First-principles data

Task: estimate the SevenNet-l3i5 (machine-learned potential) result for TiW2AlCo8 (P3m1).
Answer: Voigt–Reuss–Hill shear modulus 59.42 GPa, E_Hill 162.9 GPa, elastic constant C11 338.8 GPa, elastic constant C12 168.8 GPa, elastic constant C13 159.2 GPa and elastic constant C33 262.9 GPa

Q: What does EAM (force field) give for Fe2CoPd (P-6m2)?
A: The Voigt–Reuss–Hill shear modulus is 43.90 GPa, the E_Hill is 120.3 GPa, the elastic constant C11 is 221.9 GPa, the elastic constant C12 is 152.1 GPa, the elastic constant C13 is 99.04 GPa and the elastic constant C33 is 250.0 GPa.

Task: estimate the PET-OMAD-S (machine-learned potential) result for ordered Ta0.5Nb0.5N (P-6m2).
Answer: Voigt–Reuss–Hill shear modulus 178.7 GPa, E_Hill 448.7 GPa, elastic constant C11 525.9 GPa, elastic constant C12 202.8 GPa, elastic constant C13 188.4 GPa and elastic constant C33 536.3 GPa

Q: What does DFT-PBEsol give for epsilon-FeSi?
A: The Voigt–Reuss–Hill shear modulus is 149.4 GPa, the E_Hill is 371.2 GPa, the elastic constant C11 is 417.6 GPa, the elastic constant C12 is 151.8 GPa and the elastic constant C44 is 161.5 GPa.
In the lab, it shows a shear modulus of 116.5 GPa (ultrasonic interferometry with synchrotron X-rays), a Young's modulus of 312 GPa (polycrystal, 273 K, flexural resonance), a C11 of 316.7 GPa (single crystal, 300 K), a C12 of 112.9 GPa (single crystal, 292.8 K, ultrasonic pulse-echo) and a C44 of 125.2 GPa (single crystal, 300 K).